{"formula": "chromium silicon telluride", "sg": "R-3, #148", "case": "ε_[1-100] = +1.6%, uniaxial", "expt.": "unstrained CrSiTe3 (layered van der Waals honeycomb, R-3): saturation moment per atom = 0.6 μB (single crystal, 2 K, isothermal magnetization)", "xc": "DFT-LDA", "net magnetization [Bohr magnetons per atom]": 0.6}